Calculated properties

HSE run on HfNb2P (Cmcm), (010) surface, 14.7 Å film finished: calculated band gap = 0.00 eV
PBEsol+DMFT run on Cd6Fe (Cmcm) finished: maximum long-time d-shell magnetic moment in the paramagnetic phase = 1.912 μB, largest instantaneous d-electron local moment = 2.279 μB, quasiparticle mass enhancement = 4.707
GGA-PBEsol run on perovskite GdO3V (remark: not the ground state) finished: lowest zone-center optical phonon frequency (negative if imaginary) = 78.88 1/cm
MACE-MPA-0 (machine-learned potential) run on IrNiScTi (F-43m), neutral antisite scandium on the iridium sublattice, 32-atom supercell, referenced to the pure elements finished: defect formation energy = 2.99 eV
PET-OMat-S (machine-learned potential) run on LaNa2S3TeY (Pm) finished: bulk modulus B = 34 GPa
r²SCAN run on AcF6Ga (R-3m), neutral oxygen interstitial, 24-atom host supercell finished: net spin magnetisation per cell = 2 μB, largest atomic spin magnetic moment = 1.566 μB
HSE run on AlNbRh2 (P4/mmm), (110)-oriented surface, 8.1-Å-thick slab (remark: doubtful: it includes the strain energy of another functional's geometry) finished: surface energy σ = 2.54 J m-2
MS0 run on AuCr4InS8 (F-43m), neutral vacant chromium site, 28-atom supercell, referenced to the pure elements (remark: doubtful: it includes the strain energy of another functional's geometry) finished: defect formation energy = 4.61 eV
SCAN+rVV10 run on chalcopyrite zinc silicon phosphide (I-42d), ruthenium dopant on a zinc site, 10% Ru doping finished: net spin magnetisation per cell = 1.999 μB, largest atomic spin magnetic moment = 0.936 μB
SCAN run on Hg4PoTe3 (Pm-3m) (remark: doubtful: it includes the strain energy of another functional's geometry) finished: E_form = -0.02 eV per atom
r²SCAN run on BaCaLi2P2 (P-3m1), (11-20)-oriented surface, 8.8-Å-thick slab finished: ionisation energy = 3.28 eV
r²SCAN run on Ge3TaTi4 (C2/c), aluminum dopant on a germanium site (next to 2 Ge and 8 Ti), site fraction 1/12 finished: unit cell dimension a = 11.26 angstrom, lattice parameter b = 10.02 angstrom, c-axis lattice parameter = 5.161 angstrom, ⟨d⟩ from the doped site to its 10 NNs = 2.666 angstrom, change in average atomic volume = 0.294 %
r²SCAN run on MgLaAgIn (F-43m), (110) surface, 12.9 Å film finished: electron work function = 3.49 eV
LDA run on silver aluminum telluride (I-42d), chlorine dopant on a tellurium site, site fraction 1/16 finished: calculated largest eigenvalue gap in the neighborhood of the Fermi level = 0.891 eV, calculated energy separation between the highest filled and lowest empty states = 0.000 eV [experimental value: undoped AgAlTe2 (I-42d): band gap 2.3 eV]
HSE run on CaGa2Pt2Sc (P-3m1), (11-20)-oriented surface, 4.4-Å-thick slab (remark: doubtful: it includes the strain energy of another functional's geometry) finished: surface energy σ = 1.32 J m-2
HSE run on As4BeMgSn2 (I-4) finished: calculated band gap = 1.27 eV
HSEsol run on AuMoTi2 (P4/mmm) finished: calculated band gap = 0.00 eV
PBEsol+D3(BJ) run on sodium metathioborate (R-3c) finished: calculated largest eigenvalue gap in the neighborhood of the Fermi level = 2.495 eV, calculated energy separation between the highest filled and lowest empty states = 2.495 eV
PBEsol+DMFT run on nickel germanate (I41/amd), silicon dopant on a germanium site, site fraction 1/4 finished: maximum long-time d-shell magnetic moment in the paramagnetic phase = 1.874 μB, largest instantaneous d-electron local moment = 1.907 μB
GGA-PBEsol run on W3MoGeSi7 (Imm2), neutral W vacancy (next to 2 Ge and 8 Si), 36-atom cell finished: DOS within ~0.4 eV of E_F = 0.140 states/eV per atom
GGA-PBEsol run on AlB8Nb2Ta (P6/mmm), carbon dopant on a boron site (site 2 of 2), site fraction 1/32 finished: energy of substitution = 1.87 eV
HSE run on Al5As3Se3 (Pm), neutral vacant arsenic site (site 2 of 2), 33-atom supercell, referenced to the pure elements (remark: doubtful: it includes the strain energy of another functional's geometry) finished: defect formation energy = 4.51 eV
GGA-PBEsol run on RbSe (P-62m) finished: E_form = -0.92 eV per atom
AM05 run on germanium dioxide (C2/m), (001)-oriented surface, 15.1-Å-thick slab finished: conduction band minimum below the vacuum level = 5.63 eV